Computed values

When a Hf-on-Al substitution next to a Hf-on-Al substitution in rhombohedral lanthanum aluminum oxide (No. 167) is calculated with r²SCAN (remark: the host may rearrange around Hf_Al–Hf_Al(0)), the metastable trap level Et − Ev (0/+1) is 3.82 eV.

We ran GW (G₀W₀@r2SCAN) on CuAu-ordered CuInTe2 (P-4m2) and found that its computed E_gap is 0.83 eV. Experimentally, CuInTe2 (chalcopyrite, I-42d) has a band gap of 0.95 eV (298 K).

We ran r²SCAN on NpPa₂Na₃N₆ (No. 12) and found that its ⟨q_Bader⟩(Na) is 0.84 e, its ⟨q_Bader⟩(Pa) is 2.50 e, its ⟨q_Bader⟩(Np) is 2.22 e and its ⟨q_Bader⟩(N) is -1.62 e.

We ran r2SCAN+rVV10 shifted to the HSE06 gap on CuClF₄ (No. 13) and found that its index of refraction at 589 nm is 0.85.

When Cr on Hf's site in CaBi2HfO6 (R3) (in the growth that favours it most) is calculated with r2SCAN with HSE06 band edges (remark: further charges may be stable), the E_f(q = +2, EF = E_VBM) is -2.21 eV, the E_f(q = +1, EF = E_VBM) is -0.82 eV, the E_f(q = 0, EF = E_VBM) is 0.66 eV, the E_f(q = -1, EF = E_VBM) is 2.25 eV, the E_f(q = -2, EF = E_VBM) is 6.14 eV and the E_f(q = -3, EF = E_VBM) is 9.16 eV.

When Mn₂HfGe₂ (No. 139) is calculated with r2SCAN + spin-orbit coupling, the magnetocrystalline anisotropy K is 0.77 MJ/m³, the E_MCA is 0.18 meV per magnetic atom, the μ₀H_K is 2.6 T, the magnetic hardness parameter κ is 1.31 and the theoretical (BH)_max is 112 kJ/m³.

We ran r2SCAN+rVV10 on the P4₃2₁2 silica (001)/Fm3̄m lutetium nitride (100) interface and found that its work of separation is 1.50 J m-2.

When I-42m Cu2CdGeTe4(001) on Pm-3m CsPbCl3(100) is calculated with r2SCAN+rVV10 with HSE06 band edges (remark: this method missed its lab check), the conduction band offset Ec(Cu₂CdGeTe₄) − Ec(CsPbCl₃) is -0.15 eV.

When a Ga vacancy in half-Heusler GaPtTa is calculated with HSE06 (remark: further charges may be stable), the trap level Et − Ev (−3/−2) is 1.04 eV and the trap depth Ec − Et (−3/−2) is 0.59 eV.

When Zn on Ga2AsSb(001) is calculated with r²SCAN, the interface energy per unit area is 0.53 J m-2.

We ran r²SCAN on 15R-barium manganese trioxide and found that its Néel transition temperature is 166 K, its mean-field transition temperature TMF is 405 K, its paramagnetic Curie temperature θp is -406 K and its spin-wave velocity along the fastest direction is 23 km s⁻¹. Experiment gives it a Néel temperature of 230 K (roughly, from the magnetisation, on a polycrystal).

We ran r2SCAN with HSE06 band edges on a Ga-on-Al substitution in Al₂O₃ (aluminium oxide) (No. 60) and found that its trap level Et − Ev (−2/0) is 7.27 eV and its trap depth Ec − Et (−2/0) is 0.22 eV.

We ran r2SCAN + spin-orbit coupling on ZnPtPd₁₄ (No. 123) and found that its magnetocrystalline anisotropy K is 1.55 MJ/m³, its E_MCA is 0.15 meV per magnetic atom, its μ₀H_K is 16 T, its magnetic hardness parameter κ is 5.61 and its theoretical (BH)_max is 12 kJ/m³.

We ran r2SCAN+U shifted to the HSE06 gap on V₄FeO₁₂ (No. 1) and found that its computed offset of the absorption onset above the band gap is 0.12 eV, its direct optical absorption onset E_onset at 10 μm⁻¹ is 4.24 eV and its photovoltaic efficiency limit of a 0.5 μm film from direct optical transitions is 7.9 %.

When Sn₂Fe₃S₂ (No. 166) is calculated with r2SCAN + spin-orbit coupling, the mL(Fe) with spins along the c direction is 0.064 μ_B and the local orbital moment on Fe for spin quantisation along the a axis is 0.062 μ_B.

When InCoLa₃S₇ (No. 173) is calculated with r²SCAN, the net spin moment is 0.00 μB/atom.

When a Ga self-interstitial in ZnGa₂S₄ (zinc gallium sulfide) (No. 111) (in the growth that favours it most) is calculated with r2SCAN with HSE06 band edges (remark: further charges may be stable), the E_f(q = +3, EF = E_VBM) is -3.60 eV.

When a-Se₉₂Sn₈ is calculated with r2SCAN with HSE06's shift (remark: a learned potential made the glass), the index of refraction at 1550 nm is 2.687.

When MnTaP (No. 62) is calculated with r2SCAN + spin-orbit coupling, the magnetocrystalline anisotropy K is 0.38 MJ/m³ and the E_MCA is 0.095 meV per magnetic atom.

When VCdCsCl₆ (No. 5) is calculated with r2SCAN + spin-orbit coupling, the V orbital moment for magnetization along [−0.23 0 1] is -0.035 μ_B.

When Ir₄Rh₂RuCo (No. 10) is calculated with r²SCAN, the Ru quadrupolar coupling constant CQ (absolute value) is 23.3 MHz and the highest NQR transition frequency for Ru is 6.50 MHz.

We ran r²SCAN on Cu2CdSiTe2S2 (Fmm2) and found that its rms vibrational amplitude of copper along a single axis at T = 298 K is 0.136 angstrom, its rms vibrational amplitude of cadmium along a single axis at T = 298 K is 0.137 angstrom, its rms vibrational amplitude of silicon along a single axis at T = 298 K is 0.093 angstrom, its rms vibrational amplitude of tellurium along a single axis at T = 298 K is 0.104 angstrom and its rms vibrational amplitude of sulfur along a single axis at T = 298 K is 0.103 angstrom.

We ran r2SCAN+rVV10 on stannite Cu2HgGeTe4 (I-42m) and found that its electric field gradient Vzz at Hg is 3.54 ×10²¹ V/m² and its electric field gradient asymmetry η at the mercury nucleus is 0.00.

When Ni₂Fe (No. 62) is calculated with r2SCAN + spin-orbit coupling, the magnetocrystalline anisotropy K is 0.0083 MJ/m³ and the E_MCA is 0.0006 meV per magnetic atom.

When GaCa₃As₃ (No. 62) is calculated with r2SCAN + spin-orbit coupling (remark: The undoped crystal's own electrons and holes change the coefficient by 10 μV/K or more up to 10¹⁹ per cm³ at 900 K, and the second set's often at heavier doping and lower temperature too. Those values hang on the gap, and on giving electrons and holes the same relaxation time. r2SCAN usually makes a gap too narrow. HSE06 gives these bands a gap of 0.95 eV), the undoped Seebeck coefficient at 300 K in the density-of-states scattering model is 418 μV/K and the undoped Seebeck coefficient at 600 K in the density-of-states scattering model is 8 μV/K.

We ran r²SCAN on LaPt5 (P6/mmm) and found that its spectral width of the hyperbolic regime is 0.00 eV.

When monolayer MoSSe (S side down) on 1T-TaS2 is calculated with r2SCAN+rVV10, the vacuum level (VL) shift due to the added sheet is -0.804 eV.

We ran r²SCAN on PbHgYb (No. 194) and found that its electric field gradient Vzz at Hg is 12.7 ×10²¹ V/m², its electric field gradient asymmetry η at the mercury nucleus is 0.00, its Hg quadrupolar coupling constant CQ (absolute value) is 119 MHz and its highest NQR transition frequency for Hg is 59.3 MHz.

When PtPdNiTi (No. 119) is calculated with r²SCAN, the electric field gradient Vzz at Pt is -30.0 ×10²¹ V/m² and the electric field gradient asymmetry η at the platinum nucleus is 0.00.

We ran r²SCAN on ZnOsTh₂ (No. 11) and found that its electric field gradient Vzz at Os is 25.0 ×10²¹ V/m², its electric field gradient asymmetry η at the osmium nucleus is 0.95, its Os quadrupolar coupling constant CQ (absolute value) is 520 MHz and its highest NQR transition frequency for Os is 297 MHz.

We ran r²SCAN on Mg(ClO₄)₂ (anhydrous magnesium perchlorate) (No. 14) and found that its rms vibrational amplitude of magnesium along a single axis at T = 298 K is 0.100 angstrom, its rms vibrational amplitude of chlorine along a single axis at T = 298 K is 0.099 angstrom and its rms vibrational amplitude of oxygen along a single axis at T = 298 K is 0.136 angstrom.

When K (Im-3m) is calculated with revTPSS, the isotropic modulus of rigidity is 1.29 GPa, the effective isotropic Young modulus Y is 3.43 GPa, the Poisson's ratio (polycrystalline average) is 0.331, the stiffness matrix element C11 is 3.9 GPa, the stiffness matrix element C12 is 3.1 GPa and the stiffness matrix element C13 is 3.1 GPa. As measured, it has a shear modulus of 1.3 GPa (bcc), a Young's modulus of 3.6 GPa (bcc), a Poisson's ratio of 0.35 (bcc, 298 K, annealed), a C11 of 3.7 GPa (300 K) and a C12 of 3.1 GPa (bcc, 298 K).